First-principles data

Compound, Space group, Method, Remark, Result, experiment
Zn3ScAlO6 (zinc scandium aluminum oxide), R3m, HSE06 hybrid DFT, -, calculated Eg^dir 3.90 eV, -
BaCu2GeS4, P3_121, HSE06 hybrid DFT, -, calculated Eg^dir 2.39 eV, band gap 2.47 eV (powder)
BaMnO4 (barium manganese oxide), Pnma, HSE06 hybrid DFT, -, calculated Eg^dir 1.85 eV, -
Rb2Pt(CN)4, Imma, HSE06 hybrid DFT, -, calculated Eg^dir 3.82 eV; calculated electronic band gap Eg with SOC included 3.59 eV; mass density 3.20 g/cm^3; E_compound − E_competing phases -25 meV atom⁻¹, -
NaLuO2 (sodium lutetium oxide), R-3m, HSE06 hybrid DFT, -, calculated Eg^dir 5.59 eV; calculated electronic band gap Eg with SOC included 5.55 eV, -
Ba3(AsO4)2, R-3m, HSE06 hybrid DFT, -, calculated Eg^dir 6.54 eV; mass density 5.55 g/cm^3; E_compound − E_competing phases -152 meV atom⁻¹, density 5.6 g/cm³ (trigonal)
CaAl2O4, Fd-3m, HSE06 hybrid DFT, -, calculated Eg^dir 6.29 eV, -
BaTm2NiO5 (barium thulium nickel oxide), Pnma, r2SCAN meta-GGA, 4f levels left out, calculated Eg^dir 1.52 eV; calculated electronic band gap Eg with SOC included 1.51 eV, -
ordered Mg0.5Cd0.5O, Pna2_1, HSE06 hybrid DFT, -, calculated Eg^dir 2.89 eV; mass density 5.06 g/cm^3; E_compound − E_competing phases 53 meV atom⁻¹, -
CsSmCdSe3, Cmcm, HSE06 hybrid DFT, 4f levels left out, calculated Eg^dir 3.04 eV, "band gap 2.45 eV (single crystal, (001) face)"
CaAlSiH, P3m1, HSE06 hybrid DFT, -, calculated Eg^dir 1.69 eV, -
Li4UO5 (lithium uranium oxide), I4/m, HSE06 hybrid DFT, -, calculated Eg^dir 4.11 eV, -
Ba2Bi2Te5 (barium bismuth telluride), P-3m1, HSE06 hybrid DFT, -, calculated Eg^dir 0.88 eV, -
CuCd2GaS4 (copper cadmium gallium sulfide), Cm, r2SCAN meta-GGA, -, calculated Eg^dir 0.35 eV, -
CaMgZnAs2 (calcium magnesium zinc arsenide), P3m1, HSE06 hybrid DFT, -, calculated Eg^dir 1.56 eV; calculated electronic band gap Eg with SOC included 1.45 eV, -
Bi6SeO12, R-3, HSE06 hybrid DFT, -, calculated Eg^dir 3.25 eV, -
Ca5(BO3)3F, Cm, PBE0, -, calculated Eg^dir 6.73 eV; mass density 2.89 g/cm^3; E_compound − E_competing phases -8 meV atom⁻¹, -
Sr2Cu2ZrS5 (strontium copper zirconium sulfide), C2/m, HSE06 hybrid DFT, -, calculated Eg^dir 1.14 eV, -
SrMg5Bi4 intermetallic, P-3m1, HSE06 hybrid DFT, -, calculated Eg^dir 0.67 eV, -
double perovskite Ca3WO6, -, HSE06 hybrid DFT, -, calculated Eg^dir 4.91 eV; calculated electronic band gap Eg with SOC included 4.66 eV, "band gap 3.6 eV (powder, diffuse reflectance)"
SbAs2S4, P1, HSE06 hybrid DFT, -, calculated Eg^dir 1.85 eV; calculated electronic band gap Eg with SOC included 1.66 eV, -
Li2MgSnS4 (lithium magnesium tin sulfide), I-4, HSE06 hybrid DFT, -, calculated Eg^dir 3.62 eV; calculated electronic band gap Eg with SOC included 3.60 eV, -
HgGeS, P2_1/m, HSE06 hybrid DFT, -, calculated Eg^dir 1.57 eV; calculated electronic band gap Eg with SOC included 0.42 eV, -
CaSb2Te4, R-3m, HSE06 hybrid DFT, -, calculated Eg^dir 1.05 eV, -
Sb2TeSe2, C2/m, HSE06 hybrid DFT, -, calculated Eg^dir 0.82 eV, -
CuMg2GaS4 (copper magnesium gallium sulfide), I-42m, HSE06 hybrid DFT, -, calculated Eg^dir 2.96 eV, -
CaBi4O9 (calcium bismuth oxide), P2/c, r2SCAN+rVV10, -, calculated Eg^dir 1.62 eV, -
Mg3SbN, Pm-3m, HSE06 hybrid DFT, -, calculated Eg^dir 1.56 eV, "Mg3SbN (Pm-3m): smallest direct gap 1.3 eV (film, 295 K, optical absorption onset)"
Ag2CdSnSe3S, Pc, HSE06 hybrid DFT, -, calculated Eg^dir 1.16 eV, -
tetragonal Zn2TiO4, -, HSE06 hybrid DFT, -, calculated Eg^dir 4.24 eV; mass density 5.32 g/cm^3; E_compound − E_competing phases 18 meV atom⁻¹, "Zn2TiO4 (cubic inverse spinel, Fd-3m): optical gap 3.56 eV (direct Tauc plot, phase assigned within multiphase powder, diffuse reflectance Tauc plot); Zn2TiO4 (spinel, Fd-3m): density 5.12 g/cm³"
tetragonal Rb2KScF6, -, HSE06 hybrid DFT, -, calculated Eg^dir 8.89 eV, -
Mg4As2O9, P-3c1, HSE06 hybrid DFT, -, calculated Eg^dir 5.58 eV; calculated electronic band gap Eg with SOC included 5.55 eV; mass density 4.45 g/cm^3; E_compound − E_competing phases 85 meV atom⁻¹, -